Within r2SCAN, ilmenite-type ZnGeO$_3$ (space group R$\bar{3}$) (at 300 K) is found to have a phonon frequency at which cumulative κ$_{lat}$ reaches 50% of the total of 74 1/cm and a phonon frequency at which cumulative κ$_{lat}$ reaches 90% of the total of 208 1/cm.
Within r2SCAN+SOC, AgYSe$_2$ (space group P$\bar{4}$2$_1$m) is found to have a n$_i$ at 900 K of 9.2e+15 cm^-3.
Y2Si2O7 (space group P21/m) was studied in r2SCAN, where its u$_{rms}$(Y) along a at 298 K equals 0.074 Å, its √⟨u_b²⟩ of Y at 298 K equals 0.064 Å, its rms vibrational amplitude of yttrium in the c direction at 298 K equals 0.069 Å, its u$_{rms}$(Si) along a at 298 K equals 0.061 Å, its √⟨u_b²⟩ of Si at 298 K equals 0.067 Å and its rms vibrational amplitude of silicon in the c direction at 298 K equals 0.062 Å.
Within r2SCAN, Zn$_2$MgSe$_3$ (space group Cc) is found to have a position of the strongest Raman peak of 82 1/cm, an area fraction of the most intense Raman line in per cent of 18, a Raman efficiency of the strongest peak of 18 ×10⁻⁹ per cm per sr, a combined scattering efficiency of all Raman-active modes of 96 ×10⁻⁹ per cm per sr and an average electronic dielectric constant of 5.56.
Fe$_2$RbSe$_3$ (space group Cmcm) (at 600 K) was studied in r2SCAN+rVV10, where its frequency at 50% cumulative lattice thermal conductivity for 100 nm grains equals 45 1/cm and its frequency at 90% cumulative lattice thermal conductivity for 100 nm grains equals 204 1/cm.
LaMgSi2 (space group I41/amd) was studied in r2SCAN, where its rms vibrational amplitude of lanthanum in the c direction at 298 K equals 0.072 Å, its rms displacement of La perpendicular to c at 298 K equals 0.076 Å, its rms vibrational amplitude of magnesium in the c direction at 298 K equals 0.093 Å, its rms displacement of Mg perpendicular to c at 298 K equals 0.098 Å, its rms vibrational amplitude of silicon in the c direction at 298 K equals 0.072 Å and its rms displacement of Si perpendicular to c at 298 K equals 0.088 Å.
Positive charge carriers (holes) in Bi$_2$Ca$_2$O$_2$S$_3$ (space group C2/m) was studied in HSE06+SOC, where its peak thermoelectric power factor per relaxation time at 300 K equals 4.6 ×10¹⁰ W/(m K² s), its peak thermoelectric power factor per relaxation time at 600 K equals 15 ×10¹⁰ W/(m K² s) and its peak thermoelectric power factor per relaxation time at 900 K equals 27 ×10¹⁰ W/(m K² s).
Within r2SCAN, beta-CuSCN (space group P6$_3$mc) (remark: without LO-TO splitting) is found to have a top zone-centre optical mode of 2205 1/cm. In experiments on CuSCN (3-layer polytype, R3m), the highest zone-centre phonon is 2173 cm⁻¹ (powder, Raman).
filled skutterudite Fe$_4$SrSb$_{12}$ was studied in r2SCAN, where its mean coefficient of linear thermal expansion at 100 K equals 9.6 ppm/K, its mean coefficient of linear thermal expansion at 200 K equals 12.7 ppm/K, its mean coefficient of linear thermal expansion at 300 K equals 13.5 ppm/K, its mean coefficient of linear thermal expansion at 400 K equals 13.8 ppm/K, its mean coefficient of linear thermal expansion at 500 K equals 13.9 ppm/K and its mean coefficient of linear thermal expansion at 700 K equals 14.1 ppm/K.
C15 Mg$_2$Th was studied in r2SCAN, where its electron–phonon coupling constant λ equals 0.66, its share of the total EPC constant due to the three lowest-frequency phonon branches equals 54 %, its superconducting critical temperature T$_c$ equals 1.7 K, its superconducting critical temperature T$_c$ (anisotropic calculation) equals 1.8 K, its Tc (McMillan) equals 1.8 K and its Allen–Dynes T$_c$ equals 1.9 K.
Within r2SCAN, Dy$_4$B$_6$O$_{15}$ (space group C2/c) (at 600 K) is found to have a frequency at 50% cumulative lattice thermal conductivity for 100 nm grains of 70 1/cm and a frequency at 90% cumulative lattice thermal conductivity for 100 nm grains of 643 1/cm.
Holes in BaBiO2(NO3) (space group Cm) was studied in r2SCAN+SOC, where its Seebeck coefficient at 600 K and a carrier concentration of 1e+18 cm⁻³ equals 700 μV K⁻¹, its Seebeck coefficient at 600 K and a carrier concentration of 1e+19 cm⁻³ equals 502 μV K⁻¹, its Seebeck coefficient at 600 K and a carrier concentration of 1e+20 cm⁻³ equals 306 μV K⁻¹ and its Seebeck coefficient at 600 K and a carrier concentration of 1e+21 cm⁻³ equals 123 μV K⁻¹.